We ran r²SCAN+rVV10 on B20 CoSi (space group P213) and found that its net spin moment is 0.00 μB/atom.
When Y₂Fe₁₄B (yttrium iron boride) (space group P4₂/mnm, #136) is calculated with revPBE+D3, the local spin moment on Y is 0.22 μ_B, the local spin moment on Fe is 2.70 μ_B and the local spin moment on B is 0.15 μ_B. When it is measured, the ordered moment is 1.95 μB (for Fe, 4c site, neutron diffraction).
When rhombohedral perovskite Cl₃CsGe is calculated with r²SCAN+D4, the cell volume per atom is 31.9 A^3/atom.
We ran PBEsol on spinel CdIn₂O₄ (space group Fd3̄m, #227) and found that its unit cell dimension a is 9.191 Å. In experiments on it, a = 9.115 Å (spinel).
We ran revPBE+D3 on ZnAl2O4 spinel (space group Fd-3m) and found that its G_iso is 100 GPa, its isotropic modulus of elasticity E is 257 GPa, its ν (polycrystalline) is 0.280, its elastic tensor component C11 is 279 GPa, its elastic tensor component C12 is 154 GPa and its elastic tensor component C13 is 154 GPa. In the lab, ZnAl2O4 (Fd-3m) shows a shear modulus of 95.1 GPa (gahnite, Voigt-Reuss-Hill average, Brillouin scattering), a Young's modulus of 230 GPa (ceramic), a C11 of 295 GPa (spinel, single crystal, 298 K, Brillouin scattering) and a C12 of 163 GPa (spinel, single crystal, 298 K, Brillouin scattering).
When rock-salt TaC (space group Fm-3m) is calculated with PBEsol, the unit cell dimension a is 4.440 Å. In the lab, TaC (Fm-3m) shows a = 4.45 Å.
We ran PBE on H-phase AlNTi₂ and found that its v_L is 8.54 km s⁻¹, its transverse acoustic velocity is 5.25 km s⁻¹ and its Debye temperature θ_D is 728 K. In the lab, it shows a longitudinal speed of sound of 8700 m/s (211 MAX phase), a transverse speed of sound of 5.328 km/s (polycrystal, resonant ultrasound spectroscopy) and a Debye temperature of 730 K (polycrystal, from elastic constants, ultrasonic pulse echo).
When hawleyite (CdS) is calculated with PBE0, the bulk modulus is 60 GPa. As measured, CdS (P63mc) has a bulk modulus of 62 GPa.
We ran rev-vdW-DF2 on stolzite (O₄PbW) and found that its cell volume per atom is 15.2 A^3/atom. Experimentally, it has a volume of 14.81 Å³/atom (290 K, diffraction).
When Cs3Nb2AsSe11 (space group Cc) is calculated with r2SCAN, the cell volume per atom is 33.0 A^3/atom. Experiment gives it a volume of 31.08 Å³/atom (diffraction).
We ran revPBE+D3 on LaNi₁₂B₆ (lanthanum nickel boride) (space group Cmc2₁, #36) and found that its E_f is -0.41 eV per atom.
When GeLi₄S₄ (space group Pnma, #62) is calculated with r²SCAN0, the calculated bandgap is 4.64 eV. In the lab, it shows a band gap of 4.13 eV (orthorhombic).
We ran revTPSS on Hg2SO4 (space group P2/c) and found that its unit cell dimension a is 6.304 Å, its unit cell dimension b is 4.563 Å, its lattice constant c is 8.497 Å and its crystallographic angle β is 92.32 deg. Experimentally, it has a = 6.28, b = 4.427, c = 8.367 Å (X-ray diffraction, on the paper's own axes).
We ran r²SCAN+D3 on hcp Y (space group P6₃/mmc, #194) and found that its local spin moment on Y is 0.41 μ_B.
We ran HSE06 on α-BaZn2As2 (space group Pnma) and found that its calculated smallest direct band-gap energy E_g,dir is 0.84 eV.
When filled skutterudite CeFe₄P₁₂ (space group Im3̄, #204) is calculated with optB88-vdW, the elastic tensor component C33 is 339 GPa, the elastic tensor component C44 is 124 GPa and the elastic tensor component C66 is 124 GPa.
We ran r²SCAN+D4 on ThOTe (space group P4/nmm) and found that its E_f is -2.93 eV per atom.
When KInS2 (space group C2/c) is calculated with r²SCANh, the E_f is -1.19 eV per atom.
We ran an optimally tuned hybrid on TbScO₃ (terbium scandium oxide) (space group Pnma, #62) (r2SCAN-optimized structure) (remark: 4f levels left out) and found that its calculated smallest direct band-gap energy E_g,dir is 7.09 eV. Measurements on TbScO3 (Pnma) find a band gap of 5.61 eV (film, ellipsometry).
When periclase (MgO) (r2SCAN-optimized structure) is calculated with r²SCAN's gap plus its shift to 300 K, by r²SCAN's harmonic phonons, and in part a learned potential's expansion of a structure that it relaxed and DFT didn't, the calculated bandgap is 4.89 eV. Measurements on it find a band gap of 7.8 eV.
When Bi₂CdS₄ (bismuth cadmium sulfide) (space group C2/m, #12) is calculated with AM05, the unit cell dimension a is 13.074 Å, the unit cell dimension b is 3.969 Å, the lattice constant c is 14.673 Å and the crystallographic angle β is 116.00 deg. Experiment gives it a = 13.12, b = 3.986, c = 14.623 Å (single crystal, 296.2 K, single-crystal X-ray diffraction, on the paper's own axes).
When BiCuOSe (space group P4/nmm, #129) is calculated with r²SCAN0, the cell volume per atom is 17.1 A^3/atom.
When half-Heusler HfPtSn is calculated with revPBE+D3, the E_f is -0.91 eV per atom.
When rock-salt CsH is calculated with vdW-DF3-opt2, the unit cell dimension a is 6.278 Å. When it is measured, a = 6.39 Å (rock salt).